formula, space group, experimental value, functional, result
Sc4Bi2N, I4/mmm, -, DFT-r2SCAN, absorption cross section per unit volume of a small sphere in water from 400 to 700 nm 13 μm²/μm³; absorption cross section per unit volume of a small sphere in water from 700 to 1350 nm 11 μm²/μm³
Ca3C3S, P1, -, DFT-r2SCAN, elastic tensor component C44 61.7 GPa; elastic tensor component C55 38.7 GPa; elastic tensor component C66 22.3 GPa; elastic tensor component C14 3.4 GPa; elastic tensor component C15 -4.3 GPa; elastic tensor component C16 20.4 GPa
Na6AuF12, P-1, -, DFT-r2SCAN, avg. Bader charge (Na) 0.90 e; avg. Bader charge (Au) 2.20 e; avg. Bader charge (F) -0.64 e
Eu2Te4O11, C2/c, -, DFT-r2SCAN, average Bader volume of Eu 14.5 Å3; average Bader volume of Te 17.9 Å3; average Bader volume of O 14.2 Å3
C12H22Se2Si2, P-1, "volume = 11.21 Å³/atom (200 K, diffraction)", r²SCAN+rVV10, mean atomic volume 11 Å³ per atom
FePt5As, P4/mmm, -, DFT-r2SCAN, B0 218 GPa
Sr2Au2Al3, C2/m, -, DFT-r2SCAN, E_f -0.6 eV per atom
C8H24Cl2N2O, C2/c, -, r²SCAN+rVV10, magnitude of the N quadrupole coupling constant 1.00 MHz; highest ν_NQR(N) 0.785 MHz; zz component of the Cl electric-field-gradient tensor in its principal axis system 3.31 ×10²¹ V/m²; electric field gradient asymmetry η at the chlorine nucleus 0.50; magnitude of the Cl quadrupole coupling constant 6.54 MHz; highest ν_NQR(Cl) 3.40 MHz
Sr3Mn2NbO9, P-3m1, -, r²SCAN+U, in-plane (ab) electron effective mass 0.79 m0; electron effective mass along c 1.1 m0
C14H10N2O6V, P-1, -, DFT-HSE06, "calculated smallest direct band-gap energy Eg,dir 3.55 eV"
La6As5S, C2/m, -, r²SCAN+rVV10, absorption cross section per unit volume of a small sphere in water from 400 to 700 nm 9.9 μm²/μm³; absorption cross section per unit volume of a small sphere in water from 700 to 1350 nm 2.5 μm²/μm³
TiVPt14, P4/mmm, -, DFT-r2SCAN, V-site μ_spin magnitude (incl. SOC) 1.17 μB